Calculated properties

hybrid DFT (HSE06) predicts that Mg4HfGeO8 (space group F-43m, no. 216) has a calculated band gap E_g of 5.2 eV.

DSH+SOC gives Hf3N4 (space group C2/m, no. 12) a calculated band gap E_g of 2.1 eV. When Hf3N4 (I-43d) is measured, the band gap is 2.05 eV (soft X-ray absorption and emission spectroscopy).